DFT results

rhombohedral GeBiTe₃ (space group R3̄, No. 148) by r2SCAN+D3(BJ) -> mean atomic volume 33.9 Å³ per atom
SrCu2O2 (space group I41/amd), +1.5% biaxial strain in the (100) plane by MACE-MPA-0+D3(BJ) (machine-learned potential) -> mean atomic volume 14.7 Å³ per atom
monoclinic Ag₂CdSiS₃Te (space group Cm, No. 8) by PBEsol -> mean atomic volume 23.4 Å³ per atom
Gd3SbO3 (space group C2/m), at 20 GPa by PBEsol (remark: not the ground state) -> mean atomic volume 15.8 Å³ per atom; vs experimental value: Gd3SbO3 (C2/m) at ambient pressure: volume 19.30 Å³/atom (293 K, diffraction)
tetragonal CrAl₃ (space group I4/mmm, No. 139), -2% uniaxial strain along [001] by r2SCAN (remark: not the ground state; doubtful) -> mean atomic volume 14.6 Å³ per atom
trigonal Ga₃BN₂P₂ (space group P3m1, No. 156), at 6 GPa by PBEsol -> mean atomic volume 13.3 Å³ per atom
tetragonal BaPt₃Si (space group P4/nmm, No. 129) by PBEsol -> mean atomic volume 19.2 Å³ per atom
YScGaN3 (space group Imm2), at 2.5 GPa by LAK -> mean atomic volume 12.1 Å³ per atom
orthorhombic La₃NbO₇ (space group Cmcm, No. 63), +1.6% uniaxial strain along [010] by HSE06 -> mean atomic volume 15.0 Å³ per atom; vs experimental value: unstrained La3NbO7 (Cmcm): volume 15.01 Å³/atom (diffraction)
rhombohedral K₃RbZnP₂ (space group R3m, No. 160) by PBEsol -> mean atomic volume 34.4 Å³ per atom
tetragonal Mn₂FeAl₃ (space group P4/mmm, No. 123), +2% biaxial strain in the (001) plane by PET-OMat-S (machine-learned potential) -> mean atomic volume 12.5 Å³ per atom
orthorhombic Mn₃P (space group Cmcm, No. 63) by PBEsol -> mean atomic volume 11.0 Å³ per atom; vs experimental value: Mn3P (I-4): volume 12.13 Å³/atom (diffraction)
orthorhombic Fe₆CoPtNi₄ (space group Amm2, No. 38) by PBEsol -> mean atomic volume 11.3 Å³ per atom
monoclinic Al₈C₂S₇O (space group Cm, No. 8), +1.5% biaxial strain in the (010) plane by HSE06 -> mean atomic volume 19.0 Å³ per atom
vysotskite (PdS) (space group P42/m), -1.2% uniaxial strain along [100] by r2SCAN -> mean atomic volume 17.3 Å³ per atom; vs experimental value: unstrained PdS (P42/m): volume 17.07 Å³/atom (diffraction)
triclinic C₁₀H₆O₂ (space group P1̄, No. 2) by HSE06+D3 -> mean atomic volume 10.2 Å³ per atom
tetragonal Co₄PtPd₂Ni₃ (space group P4mm, No. 99), at 5 GPa by PBEsol -> mean atomic volume 11.6 Å³ per atom
orthorhombic Mo₂NiCuAl₆ (space group Amm2, No. 38) by r2SCAN -> mean atomic volume 14.0 Å³ per atom
tetragonal BeZn₃Se₄ (space group I4̄2m, No. 121) by HSE06 -> mean atomic volume 21.4 Å³ per atom
tetragonal dicobalt phosphide (space group I4/mmm, No. 139) by r2SCAN -> mean atomic volume 11.1 Å³ per atom; vs experimental value: Co2P (Pnma): volume 10.92 Å³/atom (diffraction)
rhombohedral Mo₃PtS₄Te₄ (space group R3m, No. 160) by MACE-MPA-0 (machine-learned potential) -> mean atomic volume 22.8 Å³ per atom
perovskite KZnF3 (space group Pm-3m) by PET-MAD-S 1.6 (machine-learned potential) -> mean atomic volume 13.2 Å³ per atom; vs experimental value: volume 13.29 Å³/atom (diffraction)
Bi2Te2ICl (space group P3m1) by HSE06+D3 -> mean atomic volume 36.3 Å³ per atom
orthorhombic Mg₂MnSe₃ (space group Imm2, No. 44), at 1 GPa by PBEsol -> mean atomic volume 25.0 Å³ per atom